Simulation summary

| Crystal | Space group | Functional | Energy of formation [eV per atom] | experimental value |
|---|---|---|---|---|
| FeSi-type OsSi | - | OFR2 | -0.31 | formation enthalpy -65.2 kJ/mol (298 K) |
| bixbyite-type Tm2S3 | - | r2SCANh | -2.44 | - |
| Ni2ZrAl | Fm-3m | vdW-DF3-opt2 | -0.63 | - |
| AuSe | C2/m | rVV10 | -0.06 | formation enthalpy -8.361 kJ/mol (powder, 298.15 K, EMF of solid-state galvanic cells) |